DFT results

V2CAs MAX phase was studied in OFR2, where its lattice parameter a equals 3.102 Å and its unit-cell edge length c equals 11.222 Å. Experimentally, it has a = 3.11, c = 11.3 Å (MAX phase).
argyrodite-type Ag8SiS6 (Pna2_1) was studied in revPBE+D3 (remark: it relaxed far from the starting structure), where its lattice parameter a equals 14.816 Å, its b equals 7.228 Å and its unit-cell edge length c equals 10.421 Å. As measured, it has a = 15.024, b = 7.428, c = 10.533 Å (diffraction, on the paper's own axes).
tetragonal EuIr2Si2 (I4/mmm) was studied in revPBE, where its lattice parameter a equals 4.133 Å and its unit-cell edge length c equals 10.251 Å. Measurements on it find a = 4.066, c = 10.022 Å (10 K, synchrotron powder diffraction).
cubic Pd2ZrGa (Fm-3m) was studied in GGA-PBE, where its lattice parameter a equals 6.458 Å. In experiments on Pd2ZrGa (Fm-3m), a = 6.375 Å (polycrystal, powder XRD).
SrGe2 (P-3m1) was studied in OFR2, where its lattice parameter a equals 4.088 Å and its unit-cell edge length c equals 5.121 Å. Experimentally, it has a = 4.104, c = 5.165 Å (experimental value quoted from Evers et al.).
monoclinic Pb7Bi4Se13 (C2/m) was studied in MS2, where its lattice parameter a equals 14.052 Å, its b equals 4.215 Å, its unit-cell edge length c equals 23.658 Å and its lattice angle β equals 96.74 °. In the lab, it shows a = 13.991, b = 4.262, c = 23.432 Å (300 K, on the paper's own axes).
Within BEEF-vdW, alpha-bismuth tantalate is found to have a lattice parameter a of 5.768 Å, a b of 11.926 Å and a unit-cell edge length c of 5.057 Å. Measurements on it find a = 5.638, b = 11.773, c = 4.961 Å (diffraction, on the paper's own axes).
orthorhombic thallium selenate (Tl2SeO4) (Pnma) was studied in vdW-DF3-opt2, where its lattice parameter a equals 7.929 Å, its b equals 6.021 Å and its unit-cell edge length c equals 10.926 Å. Experimentally, it has a = 7.939, b = 6.084, c = 10.965 Å (diffraction, on the paper's own axes).
orpiment (arsenic trisulfide) (P2_1/c) was studied in vdW-DF-cx, where its lattice parameter a equals 4.043 Å, its b equals 9.416 Å, its unit-cell edge length c equals 12.214 Å and its lattice angle β equals 108.89 °. Experimentally, it has a = 4.22, b = 9.57, c = 11.46 Å (monoclinic layered orpiment, powder XRD, on the paper's own axes).
rhombohedral S (R-3) was studied in optB86b-vdW, where its lattice parameter a equals 10.639 Å and its unit-cell edge length c equals 4.180 Å. Experimentally, S (R-3) has a = 10.818, c = 4.28 Å (rhombohedral, S6 rings, 298 K, X-ray diffraction).
Cu2O(SO4) (C2/m) was studied in r2SCANh, where its lattice parameter a equals 9.351 Å, its b equals 6.289 Å, its unit-cell edge length c equals 7.642 Å and its lattice angle β equals 122.46 °. In the lab, it shows a = 9.37, b = 6.319, c = 7.639 Å (on the paper's own axes).
tetragonal iron digermanide (FeGe2) (I4/mcm) was studied in BEEF-vdW, where its lattice parameter a equals 5.954 Å and its unit-cell edge length c equals 4.966 Å. Measurements on FeGe2 (I4/mcm) find a = 5.909, c = 4.955 Å (CuAl2 type, neutron diffraction).
cubic Laves phase LaPt2 was studied in SCAN, where its lattice parameter a equals 7.753 Å. When it is measured, a = 7.781 Å (diffraction).
Within vdW-DF2, K2Hg3Sn2S8 (Aea2) is found to have a lattice parameter a of 20.258 Å, a b of 10.206 Å and a unit-cell edge length c of 8.874 Å. As measured, it has a = 19.563, b = 9.853, c = 8.467 Å (293 K, diffraction, on the paper's own axes).
Within HSE06, In(OH)3 (R-3) is found to have a lattice parameter a of 11.334 Å and a unit-cell edge length c of 6.869 Å.
hexagonal holmium diboride (HoB2) (P6/mmm) was studied in revTPSS, where its lattice parameter a equals 3.262 Å and its unit-cell edge length c equals 3.802 Å. Measurements on HoB2 (P6/mmm) find a = 3.283, c = 3.815 Å (polycrystal, powder X-ray diffraction).